Formula, Space group, Case, Method, Remark, Result, lab value
WC-type HfS, P-6m2, +1.2% biaxial strain in the (11-20) plane, mBEEF, -, volume 17.0 A^3/atom, -
ZnSiN2, R-3m, at 4 GPa, PBEsol, -, volumetric strain -1.534 %, -
fluorite-type PtGa2, "Fm-3m, cubic", "under uniaxial strain of +2% in the [001] direction, other dimensions fixed", HSE06, -, lowest zone-center optical phonon frequency (negative if imaginary) 153.9 cm-1, -
AlAs, -, -1.5% (001) biaxial strain, GFN1-xTB (tight binding), -, volume 21.4 A^3/atom, unstrained AlAs (F-43m): volume 22.67 Å³/atom (diffraction)
Cu2SiCl6, "R3, rhombohedral", -, rVV10, -, compression modulus 26 GPa, -
SrMoO4, "Cmcm, orthorhombic", -, G0W0+BSE, -, E_b (lowest direct exciton) 2.116 eV; lowest bright exciton energy 4.716 eV; n(589 nm) with excitonic effects 1.824, SrMoO4 (I41/a): refractive index 1.91 (at 589 nm)
MgZnPb2As4, I-4, -, PBEsol, -, lowest zone-center optical phonon frequency (negative if imaginary) 43.01 cm-1, -
W, "P6/mmm, hexagonal", -, AM05, -, volume 16.0 A^3/atom, "W (Im-3m): volume 15.85 Å³/atom (298 K, diffraction)"
Co5Pd, P-3m1, -, MEAM (force field), -, volume 11.8 A^3/atom, -
BaPd2Sn2, "C2/m, monoclinic", uniaxial strain ε = +0.8% along [100], r²SCAN+SOC, -, electronic DOS in a window of about ±0.2 eV centered on the Fermi energy 0.519 states/eV per atom, -
W2AlGaS8, Cm, -, HSE12s, -, mixing energy relative to WAlS4 and WGaS4 in the C2/m structure 0.211 meV per atom, -
CaAl2O4, "Cmcm, orthorhombic", -, PBEsol, without LO-TO splitting, top zone-centre optical mode 760 cm-1, -
PbSn4S5, R-3m, -, PET-OMat-S (machine-learned potential), -, formation enthalpy -0.45 eV per atom, -
ScHf2B6, "P6/mmm, hexagonal", -, HSE12s, -, electronic DOS in a window of about ±0.2 eV centered on the Fermi energy 0.128 states/eV per atom, -
Bi2STeCl2, "P3m1, trigonal", -, DD-RSH-CAM, -, calculated band gap 1.80 eV, -
ordered Hg0.25Zn0.75Se, "P-43m, cubic", -, PBEsol, doubtful: two programs disagree under PBEsol, ε_s 13.4, -
HfZr4Ga, "P4/mmm, tetragonal", -, PET-MAD-S 1.6 (machine-learned potential), -, lowest zone-center optical phonon frequency (negative if imaginary) 59.41 cm-1, -
BaSr2Cd, "I4/mmm, tetragonal", lattice fixed to that of BaSr2Zn, HSE06, -, electronic DOS in a window of about ±0.2 eV centered on the Fermi energy 0.784 states/eV per atom, -
Cd3HgSb4As4, R3m, -, MACE-MPA-0 (machine-learned potential), -, volume 27.7 A^3/atom, -
Ga2AlPAs2, "I-4m2, tetragonal", P = 0.5 GPa, PBEsol, -, volume 21.7 A^3/atom, -
Pb2SnSTe2, "P3m1, trigonal", +1.6% (0001) biaxial strain, r2SCAN, doubtful, longest center-to-vertex distance in the Te coordination polyhedron 3.351 Å, -
CdAlB4, "P6/mmm, hexagonal", -, RPA@r²SCAN, -, formation enthalpy 0.15 eV per atom, -
MgIn2ZnF6, "Fm-3m, cubic", -, rSCAN, -, volume 13.6 A^3/atom, -
CuIn2SnBi, "P3m1, trigonal", -, optB88-vdW, without LO-TO splitting, top zone-centre optical mode 154 cm-1, -